First-principles data

In experiments on C4H8ClN (P21/c), the volume is 10.87 Å³/atom (150 K, diffraction). r2SCAN+rVV10 gives monoclinic C4H8ClN (P2_1/c) an atomic volume of 10 A^3/atom.
DFT-r2SCAN gives CsAg2VO4 (I-42m) an atomic volume of 17 A^3/atom.
r2SCAN+rVV10 gives monoclinic Rb5US5 (C2/m) an atomic volume of 34 A^3/atom.
DFT-r2SCAN gives monoclinic Mg2Ag5 (C2/c) an atomic volume of 18 A^3/atom.
r2SCAN+U predicts that monoclinic RbPuO4 (P2_1/c) has an atomic volume of 17 A^3/atom.
DFT-r2SCAN predicts that Hf3Cu4Sn2 (P-62m) has an atomic volume of 17 A^3/atom.
DFT-r2SCAN gives monoclinic Na5AmO6 (C2/m) an atomic volume of 13 A^3/atom.
DFT-r2SCAN predicts that orthorhombic Ag(O2)F (C222_1) has an atomic volume of 14 A^3/atom.
DFT-r2SCAN predicts that CuAu6Al (Cmmm) has an atomic volume of 17 A^3/atom.
r2SCAN+rVV10 predicts that RbCdInBi2 (I-4m2) has an atomic volume of 34 A^3/atom.
DFT-r2SCAN gives LiAgAl2Se4 (I-4) an atomic volume of 24 A^3/atom.
DFT-r2SCAN gives tetragonal Pu2Ti2O5Se2 (I4/mmm) an atomic volume of 16 A^3/atom.